DFT results

GGA-PBE run on trigonal TiCrN (titanium chromium nitride) (P3m1), in the unit cell of TiWN (remark: doubtful) finished: theoretical energy gap = 0.0 eV
HSE06@PBE run on orthorhombic Li5Cl4Br (Immm), -1.2% (010) biaxial strain finished: theoretical energy gap = 6.9 eV
HSE06@PBE run on hexagonal K6ZnS4 (potassium zinc sulfide) (P63mc) finished: theoretical energy gap = 3.0 eV
HSE06@PBE run on ReO3-type WO3 finished: theoretical energy gap = 2.2 eV; vs measured: WO3 (phase not stated): band gap 2.8 eV (indirect, approximate)
HSE run on hexagonal AlBN2 (P-62m) finished: theoretical energy gap = 3.8 eV
HSE06@PBE run on HfGeSi2O8 (Imm2) finished: theoretical energy gap = 4.6 eV
PBE0@PBE run on monoclinic Ga2O3 finished: theoretical energy gap = 4.4 eV; vs measured: band gap 4.85 eV (beta, monoclinic)
r²SCAN run on monoclinic CoGe, +2.4% (001) biaxial strain finished: theoretical energy gap = 0.0 eV; vs measured: unstrained CoGe (P213): band gap 0 eV (metallic, no gap)